Simulation summary

Experiment gives CoY (amorphous) a saturation moment per atom of 0.3 μB (film, 4.2 K). Within rev-vdW-DF2+SOC, CoY [P6_3/mmc] (in the unit cell of YRu) is found to have a magnetic moment of 0.30 μB/atom.

Within PBEsol, Ni2Au2TeO6 [C2/m] (remark: not the ground state) is found to have a magnetic moment of 0.36 μB/atom.

Within HISS, C4H16Cl4FeN2 [P21/c] (at 1.5 GPa) is found to have a magnetic moment of 0.15 μB/atom.

SnMnTl4F12 [R-3m] ((0001)-plane biaxial strain: -0.5%) was studied in PBEsol, where its magnetic moment equals 0.17 μB/atom.

Within vdW-DF-C09, C12H20CoN2O12 [C2/m] (at 0.5 GPa) is found to have a magnetic moment of 0.06 μB/atom.

Within optB88-vdW, RbCrSnSe4 [P1] is found to have a magnetic moment of 0.41 μB/atom.

PdNi3Co4 [P2/m] was studied in PBEsol, where its magnetic moment equals 1.13 μB/atom.

Ni7Rh [Fm-3m] ((001)-plane biaxial strain: -2.4%) was studied in HSE06, where its magnetic moment equals 0.91 μB/atom.

CrSi2 (chromium disilicide) [P4/mmm] was studied in MVS (remark: not the ground state), where its magnetic moment equals 0.61 μB/atom.

Within TPSS, CuCoTi [I4mm] (at 7.5 GPa) is found to have a magnetic moment of 0.15 μB/atom.

Within HSE12s, Pd8Mn [I4/mmm] (AFM, alternating (101) planes) is found to have a magnetic moment of 0.27 μB/atom.

Within r²SCAN, NiCo8Rh2 [C2/m] is found to have a magnetic moment of 1.61 μB/atom.

Within r²SCAN, Al4NiGd2Si2 [I4/mmm] is found to have a magnetic moment of 1.61 μB/atom.

Within mBEEF, MnAg2TeO6 [R3] is found to have a magnetic moment of 0.30 μB/atom.

Within PBEsol+SOC, InCoTiTa [P4mm] (in the unit cell of HfTiCoIn) is found to have a magnetic moment of 0.25 μB/atom.

FeAl [Pm-3m] was studied in PBEsol, where its magnetic moment equals 0.34 μB/atom.

Within MVS, EuHCl [P4/nmm] (-0.5% uniaxial strain along [110]) is found to have a magnetic moment of 2.33 μB/atom.

Experiment gives CoFeCrGe (F-43m) a saturation moment per atom of 0.75 μB (polycrystal, 5 K, M(H) in a PPMS). LiMgPdSn-type CoFeCrGe was studied in LDA, where its magnetic moment equals 0.75 μB/atom.

ZrNiLa2O6 [R-3] was studied in PBEsol (remark: not the ground state), where its magnetic moment equals 0.20 μB/atom.

Within PBEsol+SOC, BiVF6 [R-3] is found to have a magnetic moment of 0.25 μB/atom.

VMo3S8 [P-6m2] was studied in vdW-DF2, where its magnetic moment equals 0.08 μB/atom.

Within HSE06, CsTlVF2Br4 [I-4m2] is found to have a magnetic moment of 0.11 μB/atom.

Sr2NiTaO6 [Fm-3m] was studied in PBEsol+SOC, where its magnetic moment equals 0.10 μB/atom.

As measured, unstrained Fe2B (I4/mcm) has a saturation moment per atom of 1.27 μB (extrapolated to 0 K). Within PBEsol, Fe2B (diiron boride) [I4/mcm] (+2.4% (001) biaxial strain, out-of-plane dimension fixed) is found to have a magnetic moment of 1.20 μB/atom.